Simulation summary

mBEEF gives SnBi11Se9O12 (Amm2, orthorhombic) (remark: doubtful) a largest local magnetic moment (spin contribution) of 0.000 Bohr magnetons.

DFT-r2SCAN predicts that Cr substituting for Cu in H2CuSe2O6 (P21/c) (1 in 4) (remark: not the ground state; doubtful) has a largest local magnetic moment (spin contribution) of 2.547 Bohr magnetons.

DFT (LDA) predicts that Zr2TiVS8 (P-3m1, trigonal) has a largest local magnetic moment (spin contribution) of 1.319 Bohr magnetons.

DFT-HSE06 gives KMnSbI6(11-20) (P312, trigonal) (11.3 Å film) (remark: doubtful: the result may have an error that comes from the set-up or the analysis) a largest local magnetic moment (spin contribution) of 4.664 Bohr magnetons.

When Ni2SiO4 (Pnma) is measured, the ordered moment is 2.08 μB (for Ni, 2 K, neutron powder diffraction). PBEsol+U+SOC predicts that Ni2SiO4 spinel has a largest local magnetic moment (spin contribution) of 1.747 Bohr magnetons and a max. abs. orbital moment on a single atom of 0.185 Bohr magnetons.

DFT-PBEsol predicts that La3CoGaS7 (P63) has a largest local magnetic moment (spin contribution) of 0.785 Bohr magnetons.

Measurements on NiWO4 (P2/c) find an ordered moment of 2.25 μB (single crystal, for Ni, single-crystal neutron diffraction). PBEsol+U gives wolframite NiWO4 (remark: not the ground state) a largest local magnetic moment (spin contribution) of 1.772 Bohr magnetons.

DFT-PBEsol gives SrCuCo2F8 (Cmmm, orthorhombic) a largest local magnetic moment (spin contribution) of 2.728 Bohr magnetons.